Computed values

With r²SCAN, we obtain for PtPd$_4$NiSi$_3$ in #6 a N(E) within ~0.2 eV of E$_F$ of 0.230 states/eV per atom.
Calculations on MoNbAg2Al4 in Pmm2 (-2.4% (100) biaxial strain) with GGA-PBEsol yield a distance from Ag to its farthest first-shell neighbor of 2.897 Å and an ε$_{zz}$ (z normal to the (100) plane) of 2.950 %.
Calculations on MnFeAl$_2$ in #123 with PET-OMat-S (machine-learned potential) yield an enthalpy of formation of -0.28 eV per atom.
With GGA-PBEsol, we obtain for L11 PtCu a N(E) within ~0.2 eV of E$_F$ of 0.424 states/eV per atom and an avg. Fermi velocity v$_F$ of 7.465 10⁵ m/s.
Calculations on orthorhombic GeS ((100)-plane biaxial strain: +2%) with rev-vdW-DF2 (remark: doubtful) yield an effective mass of electrons of 0.30 m₀.
Calculations on Zr3CN in R3m with PET-OMAD-S (machine-learned potential) yield a minimum optical phonon frequency ω$_{min}$ at the Γ point (imaginary modes negative) of 121.5 cm⁻¹.
With PBE+D3(BJ), we obtain for InGaAl2O6 in R3 (+2.4% (0001) biaxial strain) a computed E$_g$ (direct) of 2.715 eV.
Calculations on wurtzite ZnSe in P63mc (+1% uniaxial strain along [0001], other dimensions held) with HSE06@PBE yield a computed E$_g$ (direct) of 2.347 eV. In the lab, unstrained ZnSe (wurtzite, P63mc) shows a band gap of 2.8 eV (0 K, direct).
Calculations on GaAs in P63/mmc with GGA-PBE yield an enthalpy of formation of -0.01 eV per atom. Experimentally, GaAs (F-43m) has a formation enthalpy of -17 kcal/mol (298 K).
With WC, we obtain for LuGaO$_3$ in #156 a computed E$_g$ (direct) of 0.969 eV.
Calculations on SnPbGe$_2$ in #31 ((001)-plane biaxial strain: -3%) with LAK yield a N(E) within ~0.2 eV of E$_F$ of 0.061 states/eV per atom.
With GGA-PBEsol, we obtain for SrAg$_5$ in #191 a mass per unit volume of 8.299 g/cm³, a mean nearest-neighbour distance of 2.875 Å, a lattice parameter along the a axis of 5.642 Å, a lattice parameter c of 4.551 Å and an average distance from the Ag site to its first coordination shell of 2.806 Å. Experiment gives it a density of 8.16 g/cm³ (hexagonal) and a = 5.675, c = 4.619 Å (diffraction).
Calculations on Ca7La in P-6m2 (-3% biaxial strain in the (0001) plane) with r²SCAN yield a volume of 40.4 Å³ per atom.
Calculations on Ag3VO4 in P-1 (+3% biaxial strain in the (001) plane) with r²SCAN yield an orientationally averaged effective hole mass (harmonic average) of 1.240 m₀, a strain-induced change in total energy of 3.890 meV/atom and a half-trace of the in-plane stress tensor (compression negative) of 1.521 GPa.
With GW (G₀W₀@PBE), we obtain for YGaN2 in R-3m a computed E$_g$ (direct) of 2.446 eV.
Calculations on InGaPAs in #8 (-2.25% biaxial strain parallel to (001), zero out-of-plane strain) with GGA-PBE yield a mean nearest-neighbour distance of 2.434 Å, a shortest center-to-vertex distance in the As coordination polyhedron of 2.431 Å and a distance from As to its farthest first-shell neighbor of 2.610 Å.
Calculations on LaMnCo in #74 (+3% biaxial strain parallel to (001), zero out-of-plane strain) with PET-OMat-S (machine-learned potential) yield a strain-induced change in total energy of 11.43 meV/atom and a half-trace of the in-plane stress tensor (compression negative) of 3.515 GPa.
Calculations on PtAl in #123 (at the lattice parameters of PtFe) with GGA-PBE yield a N(E) within ~0.4 eV of E$_F$ of 0.278 states/eV per atom.
Calculations on InGa$_3$O$_6$ in #8 with HSE06@PBE yield a computed E$_g$ (direct) of 3.302 eV. Experimentally, In0.5Ga1.5O3 (alloy, monoclinic beta-Ga2O3 type (dominant), C2/m) has a band gap of 4.55 eV (film).
Calculations on cubic BaTiO$_3$ in #221 (+2.4% biaxial strain parallel to (111), zero out-of-plane strain) with GGA-PBEsol yield a computed E$_g$ (direct) of 1.655 eV. In experiments on unstrained BaTiO3 (Pm-3m), the band gap is 3.41 eV (thermal gap from high-temperature equilibrium conductivity (above 600 C), conductivity minimum vs PO2).
Calculations on CdIn$_2$O$_4$ in #227 (at the lattice parameters of CdGa$_2$O$_4$) with GGA-PBE yield a mean nearest-neighbour distance of 2.070 Å and a ⟨d$_{NN}$⟩ (In site, 6-fold coordination) of 2.091 Å.
With GGA-PBE, we obtain for LaTiO3 in I4/mcm a mass per unit volume of 6.297 g/cm³, a mean nearest-neighbour distance of 2.113 Å, a lattice parameter along the a axis of 5.553 Å, a lattice parameter c of 8.032 Å and a ⟨d$_{NN}$⟩ (Ti site, 6-fold coordination) of 2.006 Å.
Calculations on Pb2ZrSnO6 in R3m (-1.5% uniaxial strain along [0001]) with GGA-PBE yield a strain-induced change in total energy of 1.773 meV/atom and a σ$_{uniaxial}$ (tensile > 0) of -2.334 GPa.
Calculations on h-ScN with GGA-PBEsol yield a computed bandgap energy of 0.31 eV. In the lab, ScN (Fm-3m) shows a band gap of 0.9 eV.
Calculations on MnRuAs in #189 ((0001)-plane biaxial strain: -3%) with DFT-LDA yield a net magnetization of 1.21 Bohr magnetons per atom. As measured, unstrained MnRuAs (P-62m) has a saturation moment per atom of 1.32 μB (powder, saturation magnetization).
Calculations on Zn$_4$TeO$_7$ in #216 with SevenNet-l3i5 (machine-learned potential) (remark: without LO-TO splitting) yield a highest Γ-point phonon frequency of 633 cm⁻¹.
With SCAN, we obtain for PdAu$_3$Sn in #156 a computed bandgap energy of 0.00 eV.
Calculations on NbZr$_2$GeO$_8$ in #25 with SCAN yield a N(E) within ~0.4 eV of E$_F$ of 0.199 states/eV per atom.
With rigid-ion Morse (force field), we obtain for Mg$_2$ZnO$_3$ in #164 (uniaxial strain ∥ [1$\bar{1}$00]: +0.8%) a strain-induced change in total energy of 0.488 meV/atom and a σ$_{uniaxial}$ (tensile > 0) of 2.084 GPa.
Calculations on Hf$_5$MnBi$_2$ in #140 with GGA-PBE yield a net magnetization of 0.00 Bohr magnetons per atom.
With GGA-PBE, we obtain for Al$_2$Cu in #123 a mass per unit volume of 3.996 g/cm³, a mean nearest-neighbour distance of 2.512 Å, a lattice parameter along the a axis of 4.115 Å, a lattice parameter c of 2.883 Å and a min. NN distance for Cu of 2.512 Å. In experiments on Al2Cu (θ, I4/mcm), the density is 4.36 g/cm³.
Calculations on CsNaSe in P4/nmm with GW (G₀W₀@PBE) yield a computed E$_g$ (direct) of 3.319 eV.